{"compound": "K2NaTa3O9", "space_group": "P-3m1", "method": "r²SCAN", "a-axis length [Å]": 5.623, "unit-cell parameter c [Å]": 6.882}
{"compound": "CaPd6In6", "space_group": "C2/m", "method": "r²SCAN", "a-axis length [Å]": 10.69, "cell parameter along the b axis [Å]": 9.742, "unit-cell parameter c [Å]": 5.610}
{"compound": "Ga2PBi", "space_group": "I-42d", "method": "r²SCAN", "a-axis length [Å]": 5.903, "unit-cell parameter c [Å]": 11.63, "crystallographic density Dx [g/cm3]": 6.220, "mean NN distance [Å]": 2.472, "minimum nearest-neighbour distance [Å]": 2.391}
{"compound": "Y2RhSi2", "space_group": "C2/m", "system": "substitutional Pt on the Rh site, 1/6 substitution", "method": "r²SCAN", "a-axis length [Å]": 10.47, "cell parameter along the b axis [Å]": 4.230, "unit-cell parameter c [Å]": 10.11, "mean dopant-site bond length (CN = 4) [Å]": 2.563, "per-atom volume change ΔV/V0 [%]": 0.316}
{"compound": "Hg4SSe2Te", "space_group": "Pmm2", "method": "r²SCAN", "a-axis length [Å]": 4.391, "cell parameter along the b axis [Å]": 8.792, "unit-cell parameter c [Å]": 6.210}
{"compound": "TiMo3Te8", "space_group": "Cm", "method": "r2SCAN+rVV10", "a-axis length [Å]": 7.184, "cell parameter along the b axis [Å]": 27.96, "unit-cell parameter c [Å]": 3.577}
{"compound": "ZrGa2-type TiAl2", "method": "r²SCAN", "a-axis length [Å]": 3.916, "cell parameter along the b axis [Å]": 12.09, "unit-cell parameter c [Å]": 3.982, "experimental value": "a = 3.959, b = 12.094, c = 4.032 Å (diffraction, on the paper's own axes)"}
{"compound": "high-pressure delta-V2O5", "method": "HSE06", "a-axis length [Å]": 11.77, "cell parameter along the b axis [Å]": 4.642, "unit-cell parameter c [Å]": 5.388, "experimental value": "a = 11.964, b = 4.699, c = 5.325 Å (powder, on the paper's own axes)"}
{"compound": "Ta4Rh", "system": "(110) thin film, t_film ≈ 10 Å, surface ∥ parent {310}_cubic", "method": "PBEsol", "a-axis length [Å]": 3.301, "cell parameter along the b axis [Å]": 10.08, "mean NN distance [Å]": 2.716, "thickness between the outermost atoms [Å]": 8.604}
{"compound": "V4SnC2Se", "space_group": "P-6m2", "method": "r²SCAN", "a-axis length [Å]": 3.149, "unit-cell parameter c [Å]": 11.97}
{"compound": "MgMoN2", "space_group": "P63/mmc", "system": "W substituting for Mo, 1 in 8", "method": "r²SCAN", "a-axis length [Å]": 2.910, "unit-cell parameter c [Å]": 10.53, "mean dopant-site bond length (CN = 6) [Å]": 2.108, "per-atom volume change ΔV/V0 [%]": 0.065}
{"compound": "In7NP6", "space_group": "Imm2", "method": "r²SCAN", "a-axis length [Å]": 4.084, "cell parameter along the b axis [Å]": 28.74, "unit-cell parameter c [Å]": 5.739}
{"compound": "Ta3N5", "space_group": "Cmcm", "system": "substitutional vanadium on the Ta site (site 2 of 2), 1/18 substitution", "method": "r²SCAN", "a-axis length [Å]": 3.865, "cell parameter along the b axis [Å]": 10.22, "unit-cell parameter c [Å]": 10.29, "mean dopant-site bond length (CN = 6) [Å]": 2.061, "per-atom volume change ΔV/V0 [%]": -0.719}
{"compound": "BaPtPdIn2", "space_group": "P4/nmm", "method": "r²SCAN", "a-axis length [Å]": 4.795, "unit-cell parameter c [Å]": 10.69}
{"compound": "Rb3PtH5", "space_group": "P4/mbm", "method": "r²SCAN", "a-axis length [Å]": 7.729, "unit-cell parameter c [Å]": 5.958}
{"compound": "wolframite-type GaTaO4", "system": "substitutional S on the O site (next to 1 Ga and 2 Ta), 12.5% S-doped", "method": "HSE06", "a-axis length [Å]": 4.793, "cell parameter along the b axis [Å]": 5.877, "unit-cell parameter c [Å]": 5.053, "mean dopant-site bond length (CN = 3) [Å]": 2.407, "per-atom volume change ΔV/V0 [%]": 11.02}
{"compound": "6H-SiC", "space_group": "P63mc", "system": "Cd substituting for Si (site 3 of 3), 1 in 24", "method": "r²SCAN", "a-axis length [Å]": 3.091, "unit-cell parameter c [Å]": 15.28, "mean dopant-site bond length (CN = 4) [Å]": 2.163, "per-atom volume change ΔV/V0 [%]": 2.031}
{"compound": "Hf3Ti3TeS5Se6", "space_group": "P31m", "system": "middle pair", "method": "r2SCAN+D3(BJ)", "a-axis length [Å]": 6.269, "unit-cell parameter c [Å]": 24.43, "shortest Te–Te distance [Å]": 6.134}
{"compound": "GeClBr", "space_group": "Pmn2_1", "method": "r2SCAN+rVV10", "a-axis length [Å]": 3.915, "cell parameter along the b axis [Å]": 6.946, "unit-cell parameter c [Å]": 6.413}
{"compound": "HfTiZn2", "space_group": "P4/mmm", "method": "r²SCAN", "a-axis length [Å]": 3.207, "unit-cell parameter c [Å]": 6.381}
{"compound": "CaSn2", "space_group": "R-3m", "method": "r²SCAN", "a-axis length [Å]": 4.486, "unit-cell parameter c [Å]": 31.86}
{"compound": "orthorhombic PdSe2", "space_group": "Pbca", "system": "Hf substituting for Pd, 1 in 8", "method": "r²SCAN", "a-axis length [Å]": 6.271, "cell parameter along the b axis [Å]": 6.277, "unit-cell parameter c [Å]": 6.270, "mean dopant-site bond length (CN = 6) [Å]": 2.669, "per-atom volume change ΔV/V0 [%]": 1.776}
{"compound": "ZnSnPAs", "space_group": "I2_12_12_1", "system": "substitutional Te on the As site, 1/8 substitution", "method": "r²SCAN", "a-axis length [Å]": 5.793, "cell parameter along the b axis [Å]": 5.809, "unit-cell parameter c [Å]": 11.64, "mean dopant-site bond length (CN = 4) [Å]": 2.770, "per-atom volume change ΔV/V0 [%]": 2.454}
{"compound": "ordered Ta1.5Nb1.5Pd", "space_group": "R32", "method": "r²SCAN", "a-axis length [Å]": 7.313, "unit-cell parameter c [Å]": 8.960, "crystallographic density Dx [g/cm3]": 12.42, "mean NN distance [Å]": 2.657, "mean bond length at the Pd site for 12-fold coordination [Å]": 2.891}
{"compound": "CoNiCu2", "space_group": "P2/m", "system": "substitutional Zn on the Cu site (next to 2 Co, 6 Cu and 4 Ni), 6.25% Zn-doped", "method": "PBEsol", "a-axis length [Å]": 4.303, "cell parameter along the b axis [Å]": 2.456, "unit-cell parameter c [Å]": 4.366, "mean dopant-site bond length (CN = 12) [Å]": 2.496, "per-atom volume change ΔV/V0 [%]": 0.326}
{"compound": "Y3Pt2Si3", "space_group": "Cmcm", "system": "As substituting for Si (9-fold site), 1 in 18", "method": "r²SCAN", "a-axis length [Å]": 4.271, "cell parameter along the b axis [Å]": 10.33, "unit-cell parameter c [Å]": 14.23, "mean dopant-site bond length (CN = 2) [Å]": 2.656, "per-atom volume change ΔV/V0 [%]": 0.177}
{"compound": "Zn7S4Se3", "space_group": "Cm", "method": "HSE06", "a-axis length [Å]": 17.08, "cell parameter along the b axis [Å]": 3.920, "unit-cell parameter c [Å]": 9.595}
{"compound": "TiVMo6", "space_group": "P4/mmm", "system": "substitutional W on the vanadium site, 1/4 substitution", "method": "r²SCAN", "a-axis length [Å]": 4.430, "unit-cell parameter c [Å]": 6.269, "mean dopant-site bond length (CN = 8) [Å]": 2.715, "per-atom volume change ΔV/V0 [%]": 0.602}
{"compound": "CaRhSb2", "space_group": "R3m", "method": "PBEsol", "a-axis length [Å]": 4.252, "unit-cell parameter c [Å]": 18.39}
{"compound": "Mg2CdS3", "space_group": "Fdd2", "method": "HSE06", "a-axis length [Å]": 8.108, "cell parameter along the b axis [Å]": 24.32, "unit-cell parameter c [Å]": 11.47, "crystallographic density Dx [g/cm3]": 3.021, "mean NN distance [Å]": 2.465, "minimum nearest-neighbour distance [Å]": 2.445}
{"compound": "β-PbO2", "system": "substitutional C on the O site, 12.5% C-doped", "method": "r²SCAN", "a-axis length [Å]": 5.072, "unit-cell parameter c [Å]": 3.443, "mean dopant-site bond length (CN = 3) [Å]": 2.287, "per-atom volume change ΔV/V0 [%]": 4.662}
{"compound": "AuCu6Sn5", "space_group": "P-6m2", "method": "r²SCAN", "a-axis length [Å]": 4.092, "unit-cell parameter c [Å]": 15.05}